Crystal, Symmetry, Case, Functional, Result, measured
rock salt calcium selenide, "Fm-3m, #225", "uniaxial strain ∥ [111]: +2.4%, transverse dimensions constant", DFT-LDA, ΔE vs. the undeformed cell 4.251 meV per atom; uniaxial stress (tension positive) 2.282 GPa, -
2H-tungsten diselenide, -, "(0001) biaxial strain, ε = +1%", DFT-LDA, directionally averaged hole effective mass (harmonic mean) 0.792 m₀; ΔE vs. the undeformed cell 2.935 meV per atom; mean in-plane stress σ∥ (positive = tensile) 2.366 GPa, "WSe2 (monolayer, P63/mmc): hole mass = 0.45 m_e (monolayer, temperature dependence of Shubnikov-de Haas oscillation amplitude)"
Sn2Zr3Ca3C2, "P-4m2, #115", "(100) biaxial strain, ε = +1%", AM05, N(E) within ~0.2 eV of EF 0.517 states/eV per atom, -
RuWO4, "P-42_1m, #113", "(001) biaxial strain, ε = +3%", DFT (PBEsol), mean in-plane stress σ∥ (positive = tensile) 12.97 GPa, -
platinum, -, -, DFT (PBEsol), N(E) within ~0.2 eV of EF 1.815 states/eV per atom; avg. Fermi velocity vF 4.265 10⁵ m/s, -
high cristobalite (silica), -, -, PBEsol+D3(BJ), E_f -2.74 eV atom⁻¹, "formation enthalpy = -209.3 kcal/mol (β-cristobalite, 298 K)"
calcite-type vanadium borate, -, "spin-polarized, FM", WC, total magnetic moment per atom 0.40 Bohr magnetons per atom, "VBO3 (R-3c): saturation moment per atom = 0.362 μB (single crystal, static magnetisation)"
tantalum dioxyfluoride, "P4_2/mmc, #131", "(100) biaxial strain, ε = -2.4%", DFT (PBEsol), average volume per atom 14.4 Å3/atom, -